{"formula": "rock-salt CaO", "sg": "Fm-3m", "expt.": "volume 13.92 Å³/atom (298 K, diffraction)", "xc": "PET-OMat-S (machine-learned potential)", "volume [Å³/atom]": 14.2}
{"formula": "tetragonal Sr2PdAu5Ga2", "sg": "#99", "xc": "MACE-MPA-0 (machine-learned potential)", "volume [Å³/atom]": 22.8}
{"formula": "β-silver tetraiodocadmate", "sg": "#121", "xc": "r2SCAN", "volume [Å³/atom]": 38.5}
{"formula": "Hf3TiTa4Si4", "sg": "Amm2", "xc": "PBEsol", "volume [Å³/atom]": 17.1}
{"formula": "orthorhombic MnCoAlB2", "sg": "#38", "xc": "SevenNet-l3i5 (machine-learned potential)", "volume [Å³/atom]": 9.1}
{"formula": "hexagonal elemental manganese (Mn)", "sg": "#194", "expt.": "Mn (I-43m): volume 12.21 Å³/atom (298 K, diffraction)", "xc": "r2SCAN", "volume [Å³/atom]": 10.4}
{"formula": "tetragonal MgY3Ir2", "sg": "#123", "xc": "r²SCAN+rVV10", "volume [Å³/atom]": 22.3}
{"formula": "tetragonal RbAgCdSe2", "sg": "#119", "xc": "PBEsol", "volume [Å³/atom]": 26.4}
{"formula": "orthorhombic Mn2Fe3Al3", "sg": "#71", "xc": "PBEsol", "volume [Å³/atom]": 11.1}
{"formula": "Fe4Ni3", "sg": "R3m", "xc": "r2SCAN", "volume [Å³/atom]": 11.4}
{"formula": "orthorhombic LaAuPt2", "sg": "#63", "xc": "r2SCAN", "volume [Å³/atom]": 21.0}
{"formula": "rhombohedral Cu5Sn", "sg": "#155", "xc": "HSE06", "volume [Å³/atom]": 13.6}
{"formula": "Rb3KZn2Sn2", "sg": "Pm", "xc": "HSE06", "volume [Å³/atom]": 39.4}
{"formula": "tetragonal MgPt5Pd2", "sg": "#139", "xc": "PBEsol", "volume [Å³/atom]": 14.8}
{"formula": "AgTlI2", "sg": "I4/mcm", "expt.": "volume 33.30 Å³/atom (diffraction)", "xc": "HSE06", "volume [Å³/atom]": 35.2}
{"formula": "Zn4Hf3SnO12", "sg": "P-1", "xc": "PBEsol", "volume [Å³/atom]": 11.1}
{"formula": "tetragonal ScCuOS", "sg": "#129", "xc": "r²SCAN+D3(BJ)-ATM", "volume [Å³/atom]": 13.4}
{"formula": "monoclinic SnGe2Si2", "sg": "#12", "xc": "PBEsol", "volume [Å³/atom]": 23.7}
{"formula": "orthorhombic Au6InSn3", "sg": "#36", "xc": "PBEsol", "volume [Å³/atom]": 20.6}
{"formula": "triclinic SnSi3As4S4", "sg": "#1", "xc": "rev-vdW-DF2", "volume [Å³/atom]": 24.1}
{"formula": "tetragonal SrLa4Mg", "sg": "#123", "xc": "SevenNet-l3i5 (machine-learned potential)", "volume [Å³/atom]": 37.1}
{"formula": "Ta8Nb3", "sg": "C2/m", "xc": "PET-OMat-S (machine-learned potential)", "volume [Å³/atom]": 18.3}
{"formula": "trigonal MgAcReO6", "sg": "#149", "xc": "PBEsol", "volume [Å³/atom]": 13.8}
{"formula": "In3AlGa2Sb6", "sg": "P31m", "xc": "PBEsol", "volume [Å³/atom]": 31.7}